DFT results

compound, space group, system, functional, remark, result, experiment
titanium diselenide (TiSe₂), -, "nanosheet, biaxially strained in plane by +2%", PBE, -, electron work function 5.4 eV, -
ScNaF4, R-3m, +2.4% uniaxial strain along [0001], GW (G0W0 from PBE), -, computed E_g 10.4 eV, -
CdSiN2, P3m1, -, LDA, -, computed E_g 0.0 eV, -
GeHfO₆Si, "P2, monoclinic", -, r2SCAN, -, CBM effective mass 0.61 m_0, -
Mg3Pb5S7Se, R3m, +0.8% biaxial strain in the (0001) plane, r2SCAN, -, cell volume per atom 24 Å3/atom, -
Li₄O₄W, "I4/m, tetragonal", "ε_[100] = -1%, uniaxial", PET-OMat-S (machine-learned potential), -, cell volume per atom 11 Å3/atom, -
orthorhombic tridymite (SiO2), C2221, -2% biaxial strain in the (001) plane, BKS (force field), -, lowest q = 0 optical phonon frequency ν_opt (minus sign if imaginary) 44.59 1/cm, -
33R-SiC, R3m, -1% uniaxial strain along [1-100], LDA, -, length of lattice vector c 82.84 Å; ρ 3.281 g/cc; mean nearest-neighbour (NN) spacing 1.868 Å; shortest center-to-vertex distance in the Si coordination polyhedron 1.867 Å; distance from silicon to the furthest atom in its first coordination sphere 1.886 Å; average lateral strain 0.156 %, "unstrained SiC (33R, R3m): a = 3.073, c = 82.94 Å (hexagonal axes); unstrained SiC (6H, P63mc): density 3.22 g/cm³ (ceramic, 298 K, hot-pressed SiC-N grade, minor sintering additives, about 0.6 wt% O)"
AuMnO₇V₂, "C2, monoclinic", -, PBE, -, heat of formation -1.8 eV atom⁻¹, -
S₅Ta₂, "Cmmm, orthorhombic", -, r2SCAN+rVV10, doubtful: it includes the strain energy of another functional's geometry, heat of formation -0.8 eV atom⁻¹, -
ideal beta-cristobalite germanium dioxide, "Fd-3m, cubic", using the TiO₂ cell parameters, HSE06, -, computed minimum direct band gap 2.596 eV, "unstrained GeO2 (rutile, P42/mnm): optical gap 5.35 eV (direct-allowed transition)"
ordered Al₀.₅Ga₁.₅O₃, "Cm, monoclinic", -, r2SCAN, -, computed E_g 3.1 eV, "Al0.5Ga1.5O3 (alloy, monoclinic beta, C2/m): band gap 5.15 eV (film, XPS energy loss onset)"